- Cu2Sb-type manganese aluminum germanide (P4/nmm), 20 GPa: hybrid DFT (HSE06) (remark: without LO-TO splitting) highest zone-center phonon 416 cm⁻¹
- AlIn4P4Sb (Imm2), uniaxial strain ∥ [010]: -0.75%: DFT (r2SCAN) (remark: without LO-TO splitting) highest zone-center phonon 397 cm⁻¹
- GaCoRuHf (F-43m): hybrid DFT (HSE06) lowest optical phonon at the zone centre (negative if imaginary) 186.2 cm⁻¹
- Sc3CoNi2 (P4/mmm): hybrid DFT (HSE06) (remark: doubtful) formation energy -0.55 eV per atom
- V5Ti (P-3m1): DFT (PBEsol) (remark: without LO-TO splitting) highest zone-center phonon 278 cm⁻¹
- NiPdGe (P4/nmm), +0.75% (110) biaxial strain: DFT (PBEsol) (remark: without LO-TO splitting) highest zone-center phonon 299 cm⁻¹
- Cu4Li2Pt (I4/mmm): MACE-MPA-0 (machine-learned potential) (remark: without LO-TO splitting) highest zone-center phonon 466 cm⁻¹
- MgBeSe2 (P-4m2): DFT (PBEsol) (remark: without LO-TO splitting) highest zone-center phonon 508 cm⁻¹
- Fe6SiGe2 (P-62m): DFT (PBEsol) formation energy -0.23 eV per atom
- Sc2KRbS4 (P-6m2): PET-OMAD-S (machine-learned potential) formation energy -1.80 eV per atom
- NbTaMg4N6 (Cm): DFT (PBEsol) volume 13.1 Å³ per atom
- monoclinic tungsten diphosphide, +3% (100) biaxial strain: rMS-RPBEl volume 15.2 Å³ per atom; vs experimental value: unstrained WP2 (C2/m): volume 14.60 Å³/atom (diffraction)
- GaCuW4 (I422): hybrid DFT (HSE06) bulk modulus 268 GPa
- Mo2W5Nb (I4/mmm): r2SCAN+SOC density of states within about 0.2 eV of the Fermi level 0.450 states/eV per atom
- IrV2Ti2 (I4/mmm): DFT (LDA) volume 13.8 Å³ per atom
- ScSb3S6 (R-3): SOGGA formation energy -0.62 eV per atom
- dicopper tin trisulfide (Imm2): hybrid DFT (HSE06) volume 20.4 Å³ per atom; vs experimental value: Cu2SnS3 (Cc): volume 20.11 Å³/atom (diffraction)
- IrNaK2H6 (Fm-3m), -0.8% (110) biaxial strain: DFT (PBEsol) theoretical band gap 2.45 eV
- Zn2HgMg2Te5 (R3m): hybrid DFT (HSE06) (remark: without LO-TO splitting) highest zone-center phonon 283 cm⁻¹
- ZnCdMg2S4 (Cm): DD-r2SCANH theoretical smallest direct gap 4.222 eV
- Fe2Pb2OS2F2 (I4/mmm): AM05 magnetic moment 0.87 μB per atom
- MnFe2Co3 (P4/mmm), -1.2% biaxial strain in the (110) plane: BLYP magnetic moment 2.27 μB per atom
- ZnLiCsO2 (I-4m2): DFT (PBEsol) static dielectric constant 15.0
- MnCuAgSiTe4 (I-4): DFT (r2SCAN) largest spin moment on one atom 4.516 μB